copper scandium oxide (CuScO₂) (P6₃/mmc), keeping the CuGaO₂ lattice | r2SCANh | calculated smallest valence-to-conduction band gap at the same k-point 3.163 eV; vs lab value: unstrained CuScO2 (3-layer polytype, R-3m): optical gap = 3.88 eV (powder, UV-vis absorption spectra)
LiMgAs (F-43m), +1.5% uniaxial strain along [001] | HSE06@PBE | calculated smallest valence-to-conduction band gap at the same k-point 2.272 eV
TiO2 (P42/nmc), at 2 GPa | HSE06 | calculated smallest valence-to-conduction band gap at the same k-point 3.954 eV; vs lab value: TiO2 (anatase, I41/amd) at ambient pressure: smallest direct gap = 3.5 eV
HZO (HfZrO₄) (Pban) | r2SCANh | calculated smallest valence-to-conduction band gap at the same k-point 5.779 eV
spinel magnesium gallate, pressure: 1.5 GPa | PBEsol | calculated smallest valence-to-conduction band gap at the same k-point 3.330 eV
ZrNI, sheet | WC | calculated smallest valence-to-conduction band gap at the same k-point 1.776 eV
SrPbPBr (Pmm2), keeping the BaPbPBr lattice | LAK | calculated smallest valence-to-conduction band gap at the same k-point 1.203 eV
Ga3AlAs3Sb (Cm), +3.6% shear strain between [010] and [100] | HSE06@PBE | calculated smallest valence-to-conduction band gap at the same k-point 1.027 eV
2H-AuAlO2 (P63/mmc) | PBE+D3 | calculated smallest valence-to-conduction band gap at the same k-point 1.863 eV
2H-silver aluminum oxide | GW (G₀W₀@PBEsol) | calculated smallest valence-to-conduction band gap at the same k-point 3.718 eV
MgCd₂GeO₄ (Amm2), keeping the MgCd₂SnO₄ lattice | LDA | calculated smallest valence-to-conduction band gap at the same k-point 0.514 eV
cubic tungsten(VI) oxide, biaxially strained by +2% in the (001) plane, cell otherwise fixed | HSE06 | calculated smallest valence-to-conduction band gap at the same k-point 2.500 eV; vs lab value: unstrained WO3 (P21/c): smallest direct gap = 3.5 eV (direct optical gap, photoelectrochemical)
ZrCoAs (F-43m) | HSE03 | calculated smallest valence-to-conduction band gap at the same k-point 2.561 eV
MoSSe (P-3m1) | LDA | calculated smallest valence-to-conduction band gap at the same k-point 1.636 eV
Lu2Si2O7 (C2/m), -1% biaxial strain in the (010) plane | PBEsol+D3 | calculated smallest valence-to-conduction band gap at the same k-point 4.647 eV; vs lab value: unstrained Lu2Si2O7 (C2/m): optical gap = 7.15 eV (10 K, exciton peak in synchrotron VUV luminescence excitation)
InB₂N₃ (C2/m) | HSE06 | calculated smallest valence-to-conduction band gap at the same k-point 1.314 eV
CdZnSeTe (R3m), biaxially strained by +1.6% in the (0001) plane, cell otherwise fixed | HSE06@PBE | calculated smallest valence-to-conduction band gap at the same k-point 1.295 eV
B-tantala (C2/c), +0.75% biaxial strain parallel to (010) | PBEsol | calculated smallest valence-to-conduction band gap at the same k-point 3.271 eV; vs lab value: unstrained Ta2O5 (Amm2): band gap = 4.0 eV (powder, diffuse reflectance)
GeSiO₄ (Cmmm), keeping the SnSiO₄ lattice | GW (G₀W₀@PBE) | calculated smallest valence-to-conduction band gap at the same k-point 2.426 eV
SrCaTi₂O₆ (strontium calcium titanium oxide) (P4/mmm) | LAK | calculated smallest valence-to-conduction band gap at the same k-point 2.708 eV
Tl₂Ge₂Br₃I₃ (Cm) | GW (G₀W₀@PBEsol) | calculated smallest valence-to-conduction band gap at the same k-point 0.859 eV
CsGeI₂Br (Pmmm), +1.6% biaxial strain parallel to (001) | GW (G₀W₀@PBE) | calculated smallest valence-to-conduction band gap at the same k-point 2.649 eV
LiScAlNbO₆ (Pm) | vdW-DF-cx | calculated smallest valence-to-conduction band gap at the same k-point 3.762 eV
beta-gallium(II) selenide, +2.4% biaxial strain parallel to (0001) | PBEsol+D3(BJ) | calculated smallest valence-to-conduction band gap at the same k-point 0.185 eV; vs lab value: unstrained GaSe (P63/mmc): smallest direct gap = 1.97 eV (powder, diffuse reflectance)
rock-salt YN (Fm-3m) | B3LYP | calculated smallest valence-to-conduction band gap at the same k-point 2.062 eV; vs lab value: smallest direct gap = 1.45 eV (powder, optical absorption edge)
In2GaBP4 (Pm) | LAK | calculated smallest valence-to-conduction band gap at the same k-point 0.829 eV
zinc-blende lithium chloride | AM05 | calculated smallest valence-to-conduction band gap at the same k-point 6.125 eV; vs lab value: LiCl (rock salt, Fm-3m): band gap = 9.4 eV (mostly low-temperature values)
HfTi₂O₆ (hafnium titanium oxide) (C2), +3% [010]/[100] shear strain | PBEsol | calculated smallest valence-to-conduction band gap at the same k-point 3.947 eV
hexagonal lithium peroxide (P6₃/mmc), uniaxial strain ∥ [112̄0]: -0.8% | HSE06@PBE | calculated smallest valence-to-conduction band gap at the same k-point 4.217 eV; vs lab value: unstrained LiO (P63/mmc): optical gap = 3.0 eV (powder, 295 K, UV/Vis diffuse reflectance)
LuScTa₂O₈ (lutetium scandium tantalum oxide) (P2), -2.25% biaxial strain parallel to (001) | r2SCANh | calculated smallest valence-to-conduction band gap at the same k-point 5.640 eV
h-boron nitride (P6₃/mmc), -2% biaxial strain parallel to (0001) | HSE06@PBE | calculated smallest valence-to-conduction band gap at the same k-point 5.011 eV; vs lab value: BN (hexagonal (h-BN), P63/mmc): smallest direct gap = 6.4 eV (film, 300 K, photocurrent spectroscopy)
indium(III) arsenide (InAs) | HSE06 | calculated smallest valence-to-conduction band gap at the same k-point 0.400 eV; vs lab value: band gap = 0.36 eV (sphalerite, at Γ)